Simulation summary

Compound & Symmetry & Functional & Remark & Formation energy [eV/atom] & experiment \\
\hline
orthorhombic TaCoAl & Cmmm, no. 65 & PBE & - & -0.19 & - \\
CuSnO2 & P4/nmm & rev-vdW-DF2 & - & -0.99 & - \\
Co2N3 & P-3m1 & PBEsol & doubtful & 0.36 & - \\
tetragonal HgZn4Te5 & I-4, no. 82 & PET-OMat-S (machine-learned potential) & - & -0.41 & - \\
monoclinic Cd3HgZnSe5 & Cc, no. 9 & PET-OMAD-S (machine-learned potential) & - & -0.51 & - \\
MnFe2Pd4Ni5 & Pmm2 & MACE-MPA-0 (machine-learned potential) & - & -0.10 & - \\
orthorhombic CoVTe4 & Cmmm, no. 65 & SevenNet-0 (machine-learned potential) & - & -0.17 & - \\
RuNiCuAl3 & Cmcm & PBEsol & - & -0.35 & - \\
monoclinic ZrMoN2 & C2/m, no. 12 & PET-MAD-S 1.6 (machine-learned potential) & - & -1.10 & - \\
monoclinic Pt2PAsSe6 & Cm, no. 8 & rev-vdW-DF2 & - & -0.12 & - \\
orthorhombic Ta2WAl9 & Fmmm, no. 69 & r²SCAN & doubtful: it includes the strain energy of another functional's geometry & -0.29 & - \\
monoclinic HfSn2PtSe8 & C2/m, no. 12 & MACE-MPA-0 (machine-learned potential) & - & -0.57 & - \\
orthorhombic InB7N8 & Cmm2, no. 35 & SevenNet-0 (machine-learned potential) & doubtful: it includes the strain energy of another functional's geometry & -0.79 & - \\
rhombohedral Li2MgMnPd4 & R-3m, no. 166 & PET-OMat-S (machine-learned potential) & - & -0.50 & - \\
orthorhombic FeCo2Ni4Zn & Pmm2, no. 25 & vdW-DF2 & doubtful: it includes the strain energy of another functional's geometry & 0.03 & - \\
monoclinic NaSH & P2_1/m, no. 11 & PBEsol+D3(BJ) & - & -0.80 & NaSH (II, R-3m): formation enthalpy = -56.5 kcal/mol \\
monoclinic CoNi & P2/m, no. 10 & PBEsol & - & 0.00 & - \\
rhombohedral RuCoSi4 & R-3m, no. 166 & MACE-MPA-0 (machine-learned potential) & - & -0.36 & - \\
YGaAl4N6 & Cm & revPBE & doubtful: it includes the strain energy of another functional's geometry & -0.96 & - \\
V2S5 & Cmmm & PET-OMat-S (machine-learned potential) & - & -0.39 & - \\
CsCl-type RuSc & - & PET-OMAD-S (machine-learned potential) & - & -0.50 & formation enthalpy = -89 kJ/mol (give or take 0.023, by direct synthesis calorimetry) \\
monoclinic YAl3O6 & Pm, no. 6 & LDA & doubtful: it includes the strain energy of another functional's geometry & -3.34 & - \\
cubic Sn3Si5 & P-43m, no. 215 & LDA & - & 0.14 & - \\
orthorhombic Ti2NBr & Pmm2, no. 25 & PBE & - & -0.85 & - \\
LiCaF3 & Pm-3m & PBE & - & -3.35 & - \\
rhombohedral BiSb3Se6 & R3m, no. 160 & LAK & doubtful: it includes the strain energy of another functional's geometry & -0.17 & - \\
monoclinic H2ZnSiO4 & Pm, no. 6 & PBEsol & - & -1.80 & - \\
monoclinic Y2InN3 & C2/m, no. 12 & PBEsol & - & -1.20 & - \\
orthorhombic Ta2MoRu3Si3 & Amm2, no. 38 & BLYP & - & -0.37 & - \\
cubic YScAuGa & P-43m, no. 215 & PET-OMAD-S (machine-learned potential) & - & -0.72 & - \\
HfZrC2 & Fd-3m & PET-OMat-S (machine-learned potential) & - & -0.96 & - \\
Ge2Mo3C3Sn2 & P3m1 & r²SCAN & doubtful: it includes the strain energy of another functional's geometry & 0.50 & - \\